Comparing methods with experiment: band gap

monoclinic K2TeI6
- calculated, GGA-PBE: 1.77 eV
- measured: 1.38 eV (optical gap, optical)

C16H24Cl4CuN2 (C2)
- calculated, HSE06+D3: 2.97 eV
- calculated, PBEsol+SOC: 0.65 eV
- calculated, r2SCAN+rVV10: 1.29 eV
- calculated, r²SCAN: 1.31 eV
- calculated, TPSSh: 2.07 eV
- calculated, HSE: 2.96 eV
- calculated, N12: 0.61 eV
- calculated, DFT-LDA: 0.90 eV
- measured: 2.53 eV (optical gap, ligand-to-metal charge-transfer edge)

Ag2In2GeSe6 (Cc)
- calculated, DD-r2SCANH with spin-orbit coupling, on the r2SCAN+rVV10 structure: 1.55 eV
- calculated, GGA-PBEsol: 0.27 eV
- calculated, PBEsol with ACBN0's U's, on the r2SCAN+rVV10 structure: 0.98 eV
- calculated, PBE0: 2.13 eV
- calculated, revTPSS: 0.55 eV
- calculated, DFT-LDA: 0.20 eV
- calculated, r²SCAN: 0.85 eV
- calculated, GGA-PBE: 0.42 eV
- measured: 1.62 eV (100 K, optical absorption edge)
- measured: 1.59 eV (optical gap, single crystal, 200 K)
- measured: 1.55 eV (optical gap, single crystal, 300 K, at fixed absorption level 300 cm-1, optical transmission)

NpAl2 (Fd-3m)
- calculated, r²SCAN: 0.00 eV
- calculated, HSEsol: 0.00 eV
- calculated, PBEsol+SOC: 0.00 eV
- calculated, HSE: 0.00 eV
- calculated, DFT-LDA: 0.00 eV
- calculated, GGA-PBEsol: 0.00 eV
- measured: 0 eV (MgCu2 type, metallic, no gap)